With r2SCAN+rVV10, we obtain for Pb2AlCo2 (P-3m1) a volume of 19.0 Å^3/atom.
With PBEsol, we obtain for Ni2RhW (P4/mmm) (remark: without LO-TO splitting) a highest optical phonon frequency at Γ of 242 cm-1.
With MVS, we obtain for ferberite (iron tungstate) a reflectance at 589 nm of 11.01 %, an index of refraction at 589 nm of 1.965, a k at 589 nm of 0.203, an index of refraction at 193 nm of 1.801 and a k at 193 nm of 1.258. In experiments on it, the refractive index is 2.305 (ferberite, single listed value for biaxial crystal).
With LDA, we obtain for rock-salt HgO (Fm-3m) an electronic DOS in a window of about ±0.2 eV centered on the Fermi energy of 0.399 states/eV per atom and an avg. Fermi velocity v_F of 3.124 10⁵ m/s.
With HLE17, we obtain for NiIrFeV (Pmmm) (biaxially strained by -1% in the (001) plane) (remark: doubtful) a net magnetization of 0.31 Bohr magnetons per atom.
With HSE06, we obtain for AuCsSe2 (P4/mbm) an a of 8.448 Å, a lattice constant c of 3.754 Å, a density of 6.046 g/cc, a mean distance to the closest neighbouring atom of 2.802 Å, a distance from gold to the closest atom in its first coordination shell of 2.484 Å and a first-shell Au bond distance (max.) of 2.484 Å.
With WC, we obtain for InCoMn2N (P4/mmm) (biaxially strained by +2% in the (001) plane) a net magnetization of 0.66 Bohr magnetons per atom.
With LDA, we obtain for C5H8N4O4 (Cc) an electron effective mass of 4.17 m_0.
With r2SCAN+SOC, we obtain for Tl3Fe (P42/mnm) a theoretical E_gap of 0.00 eV.
Calculations on Pd3IrY2 (R-3m) with HSE06 yield an electronic DOS in a window of about ±0.2 eV centered on the Fermi energy of 0.595 states/eV per atom.
Calculations on TaZrSe2Te2 (P-3m1) (at a pressure of 0.5 GPa) with r2SCAN+rVV10+SOC yield an electronic DOS in a window of about ±0.2 eV centered on the Fermi energy of 0.464 states/eV per atom.
With PBEsol, we obtain for ordered PbS0.4Se0.4Te0.2 (C2/m) a volume of 28.2 Å^3/atom.
Calculations on Sn3HfS3Se5 (P3m1) with v2-sregTM yield a reciprocal of the direction-averaged inverse hole effective mass of 0.648 m_0.
With r2SCAN, we obtain for nickel germanide (NiGe) (P63/mmc) a volume of 13.7 Å^3/atom. Measurements on NiGe (Pnma) find a volume of 13.40 Å³/atom (diffraction).
Calculations on manganese aluminum boride MAB phase (biaxially strained by +1.2% in the (001) plane) with PBEsol yield a volume of 9.0 Å^3/atom. In the lab, unstrained Mn2AlB2 (Cmmm) shows a volume of 9.35 Å³/atom (diffraction).
Calculations on ZnBa3As2O (P4/mmm) (at a pressure of 2 GPa) with PBEsol yield a strong optical absorption onset E_onset at 10 μm⁻¹ of 1.581 eV, a reflectance at 589 nm of 26.82 %, an index of refraction at 589 nm of 2.965, a k at 589 nm of 0.697, an index of refraction at 193 nm of 1.379 and a k at 193 nm of 1.678.